Calculated properties

When Be2Mg2Se3S [Cm] is calculated with r2SCAN, the average nearest-neighbor distance at the 4-coordinate Mg site is 2.516 Å.

When BaCdH2O2At2 [Cm] is calculated with PET-MAD-S 1.6+D3(BJ) (machine-learned potential), the compression modulus is 20 GPa.

When L12 PtCu3 (biaxially strained by +1.2% in the (001) plane) is calculated with SevenNet-0 (machine-learned potential), the volume per atom is 13 Å³/atom.

When Ti3Ir2NiInAl2 [Amm2] is calculated with PBEsol, the compression modulus is 176 GPa.

We ran PBEsol on Ag4Cd2Si2SeS7 [Pm] and found that its compression modulus is 65 GPa.

We ran MS1 on Y3InS6 [R3] and found that its ΔHf is -1.8 eV atom⁻¹.

We ran MACE-MPA-0 (machine-learned potential) on Fe6AlGe [P4/mmm] and found that its lowest zone-center optical phonon frequency (negative if imaginary) is 137.1 cm-1.

We ran MVS on LiTaIrGa [F-43m] and found that its effective mass of electrons is 0.42 m0.

When Ba2Ca4P2SbAs [I4mm] is calculated with r2SCAN, the effective mass of electrons is 0.55 m0.

We ran HSE06 on Y2ScInO [P4/mmm] and found that its volume per atom is 20 Å³/atom.

We ran r2SCAN on LiBSe2 [I-42d] and found that its a is 5.682 Å, its lattice parameter c is 8.809 Å, its density is 4.103 g/cm³ and its avg. NN distance rNN is 2.194 Å.

We ran PBEsol on Ta3V [P2/m] and found that its intrinsic resistivity at 300 K is 23 μΩ cm.

We ran HSE06 on Lu2AsBi [R-3m] (remark: without LO-TO splitting) and found that its maximum zone-center phonon frequency (no LO-TO splitting) is 165 cm-1.

We ran LDA on Ga3BN4 [P-43m] and found that its ΔHf is -0.8 eV atom⁻¹.

When In4AsP3 [Pm-3m] (uniaxial strain ε = +2% along [110]) is calculated with HSE06, the lowest zone-center optical phonon frequency (negative if imaginary) is 42.18 cm-1.

When stannite Cu2CdGeSe4 [I-42m] (+0.8% uniaxial strain along [100]) is calculated with PET-OMat-S+D3(BJ) (machine-learned potential), the lowest zone-center optical phonon frequency (negative if imaginary) is 34.00 cm-1.

When BaCa3Te4 [P4/mmm] is calculated with r2SCAN+D4, the volume per atom is 35 Å³/atom.

When Ag2GaBSSe3 [P1] (+2% biaxial strain in the (001) plane) is calculated with r2SCAN, the calculated min. direct gap is 1.586 eV.

When HgMoO4 (mercury(II) molybdate) [C2/c] (+2.4% [100] uniaxial strain, lateral dimensions fixed) is calculated with PBEsol, the strain energy is 5.653 meV/atom and the uniaxial stress (+ tensile, − compressive) is 5.426 GPa.

We ran PBEsol on Rb2AgInI4 [P2/m] (remark: doubtful) and found that its hole effective mass (harmonic mean over directions) is 0.936 m0.

When cubic perovskite BaMoO3 [Pm-3m] (+3.6% biaxial strain in the (001) plane) is calculated with PBEsol+U, the average DOS within approximately ±0.2 eV of the Fermi level is 0.429 states/eV per atom, the strain energy is 30.76 meV/atom and the ⟨σ∥⟩ (tension positive) is 10.63 GPa.

We ran MACE-MPA-0 (machine-learned potential) on BaFeZnF6 [P312] and found that its compression modulus is 52 GPa.

We ran PBEsol on LiCuHgSnS4 [I-4] and found that its volume per atom is 22 Å³/atom.

We ran PET-OMat-S (machine-learned potential) on WAl [P-1] and found that its ΔHf is 0.0 eV atom⁻¹.

When AlPSSe3 [P1] is calculated with OFR2, the ΔHf is -0.5 eV atom⁻¹.

We ran r2SCAN on VTaNbIr [F-43m] and found that its average DOS within approximately ±0.2 eV of the Fermi level is 0.515 states/eV per atom.

We ran HISS on CoRh7 [Fm-3m] (remark: not the ground state) and found that its c44 is 187.4 GPa, its largest on-site spin moment is 2.586 μ_B, its VRH Poisson's ratio is 0.261, its isotropic aggregate VP is 6.207 km s⁻¹, its S-wave velocity of the polycrystalline material is 3.528 km s⁻¹ and its θD from the mean sound velocity is 491.8 K.

When CdZn3W4O16 [P2] is calculated with r2SCAN, the volume per atom is 11 Å³/atom.

When TaO2F (tantalum dioxyfluoride) [Imma] is calculated with mBEEF, the ΔHf is -3.2 eV atom⁻¹.

We ran PBEsol on Ba5OSe4 [Immm] (remark: without LO-TO splitting) and found that its maximum zone-center phonon frequency (no LO-TO splitting) is 225 cm-1.

We ran r2SCAN on K2AlInO4 [P2/m] and found that its εs is 12.

Measurements on ZnS (10-layer polytype, P63mc) find a volume of 19.76 Å³/atom (diffraction). We ran LDA on 9R-zinc sulfide [R3m] and found that its volume per atom is 19 Å³/atom.